beta-trilithium phosphate [Pmn2_1] by r2SCAN → shear modulus 46 GPa, Young's modulus 115 GPa
S4 Sc2 Zr1 [P4/mmm] by r2SCAN, for the best-conducting or the mean polarisation → first plasmon energy E_p (best-conducting or mean polarisation) 19.76 eV
rock-salt potassium bromide [Fm-3m] by the Bethe-Salpeter equation (on r2SCAN's bands) → BSE binding energy of the lowest singlet exciton 0.959 eV, energy of the first bright exciton relative to the lowest singlet exciton 0.000 meV, total oscillator strength of the lowest bright exciton 7.90 per nm³, first bright exciton's oscillator strength in its most strongly absorbed polarisation 7.9 per nm³, exciton singlet–triplet splitting 151.1 meV [observed: exciton binding energy 0.7 eV]
Cs1 Cu1 F5 H1 [Ama2] by r2SCAN → highest Γ-point phonon frequency without LO–TO splitting 3145 cm-1
BaRh2Ga2 [I4/mmm] by r2SCAN+rVV10 → atomic volume 20.2 Å3/atom
Nb1 O6 Rb2 V1 [P2_1/m] by r2SCAN → mass density 3.82 g/cm³, signed distance to the hull of all other phases (positive above) 54 meV atom⁻¹, cohesive energy per atom 5.55 eV/atom
Sc2Ni12P7 [P-6] by r2SCAN → atomic volume 11.7 Å3/atom [observed: volume 12.03 Å³/atom (diffraction)]
Al1 C2 Sc1 Ta2 [P6_3/mmc], wavelength: 633, thickness: 10 by PBEsol → lowest of the three principal plasma energies 2.48 eV, middle principal plasma frequency normalised by the highest 1, 633 nm reflectivity 51 %, Q_LSP (−ε′/ε″) at 633 nm 0.00, color coordinate L* 76, color coordinate a* -1